First-principles data

compound  symmetry  case  theory  remark  result  measured
Co₃PdSi₄  R3  -  PBE  -  average volume per atom 11.7 Å^3/atom  -
Si₃C₂Sn  I-4m2  -  PET-OMat-S (machine-learned potential)  without LO-TO splitting  top zone-centre optical mode 795 cm^-1  -
Ga₃AlO₆  Cm  (001) in-plane biaxial strain of +3%  PBEsol  -  unit-cell parameter a 12.51 Å; b 3.097 Å; lattice parameter c 5.693 Å; calculated density 5.164 g/cm³; mean nearest-neighbor separation 1.874 Å; shortest O–neighbor distance in the first coordination shell 1.839 Å  -
titanium orthosilicate  C2  (001) in-plane biaxial strain of +2%  RPBE  doubtful  orientationally averaged effective hole mass (harmonic average) 1.876 m₀  -
InAlP₂  P-4m2  +2% biaxial strain in (001), no Poisson relaxation  PBEsol  without LO-TO splitting  top zone-centre optical mode 402 cm^-1  -
GdVO4  I41/amd  -  PBE  -  electron band mass 1.10 m₀  -
CeOTe  -  sheet  PBEsol  doubtful  WF 5.36 eV  -
Na₂GeSnO₄  P-6m2  -  MACE-MPA-0 (machine-learned potential)  -  frequency of the lowest Γ-point optical mode (negative values denote imaginary frequencies) -30.35 cm^-1  -
MnSTe  P-6m2  in the ReSTe lattice  rev-vdW-DF2  -  magnetization M 0.45 μB/atom  -
WTiO₄  Cmmm  -  PBE  -  average volume per atom 11.0 Å^3/atom  -
BaFe₂P₂  I4/mmm  -  PBEsol  -  density of electronic states g(E) within roughly 0.2 eV on either side of the Fermi level 0.499 states/eV per atom; polarization-averaged intraband plasma energy 3.007 eV; intraband plasma energy for polarisation parallel to the basal plane 3.256 eV; Drude plasma frequency for light polarized along c 2.433 eV; (ρλ)_avg over directions 19.61 10⁻¹⁶ Ω m²; resistivity–mean free path product in the basal plane 17.13 10⁻¹⁶ Ω m²  -
Ga7AlP8  P3m1  -3% biaxial strain in the (0001) plane, other dimensions held  HSE06@PBE  -  theoretical bandgap energy 1.96 eV  -
KLaSn₂O₆  Cmmm  in the KLaTi₂O₆ lattice  MACE-MPA-0 (machine-learned potential)  -  incompressibility 270 GPa  -
PtCu5Sn6  C2/m  +1% biaxial strain in the (001) plane  PBEsol  -  first-shell Sn bond distance (max.) 2.751 Å; out-of-plane strain normal to (001) -0.891 %  -
PtNi  Pmmn  -  PBEsol  -  density of electronic states g(E) within roughly 0.2 eV on either side of the Fermi level 1.523 states/eV per atom; spin polarization near EF -56.04 %; largest on-site spin moment 0.733 Bohr magnetons; polarization-averaged intraband plasma energy 6.094 eV; (ρλ)_avg over directions 5.822 10⁻¹⁶ Ω m²  Ni0.5Pt0.5 (alloy, Fm-3m): ordered moment 0.28 μB (for Ni, magnetic diffuse neutron scattering)
rock-salt yttrium monoselenide  -  (001) in-plane biaxial strain of +2.4%  PBEsol  -  density of electronic states g(E) within roughly 0.2 eV on either side of the Fermi level 0.511 states/eV per atom; average band velocity magnitude at EF 8.082 10⁵ m/s; total energy per atom referenced to zero strain 16.97 meV atom⁻¹; average of the two in-plane principal stresses (tension taken as positive) 4.731 GPa  -
InGa₂AlSb₄  Cm  pressure: 6 GPa  LDA  -  average volume per atom 27.1 Å^3/atom  -
CoPd₃GeSi₃  Pm  (001) in-plane biaxial strain of -1%  LDA  -  theoretical bandgap energy 0.00 eV  -
WSiC₂  P3m1  (0001) in-plane biaxial strain of +1%  PBEsol  -  unit-cell parameter a 3.123 Å; lattice parameter c 11.03 Å; calculated density 8.414 g/cm³; mean nearest-neighbor separation 1.942 Å; shortest W–neighbor distance in the first coordination shell 2.000 Å; first-shell W bond distance (max.) 2.100 Å  -
SnSi₃O₈  C2/m  pressure: 6 GPa  HSE06  -  theoretical Eg (direct) 5.607 eV  -
beta′-MgAg  -  -  PBE  -  density of electronic states g(E) within roughly 0.2 eV on either side of the Fermi level 0.286 states/eV per atom; average band velocity magnitude at EF 12.87 10⁵ m/s  -
Si7C  P-43m  -  rSCAN  -  density of electronic states g(E) within roughly 0.2 eV on either side of the Fermi level 0.035 states/eV per atom  -
Si₃Ge  P-4m2  -  PBE  -  elastic modulus C33 141.3 GPa; elastic modulus C44 71.13 GPa; isotropic Poisson ratio (VRH) 0.207; HV (empirical estimate) 8.994 GPa; vL (polycrystal) 7.233 km/s; transverse wave speed cT in a polycrystalline solid 4.398 km/s  -
HfZr2S6  -  sheet, +0.75% uniaxial strain in its plane, at right angles to a shortest lattice vector  PBEsol  -  electron affinity χ 5.30 eV  -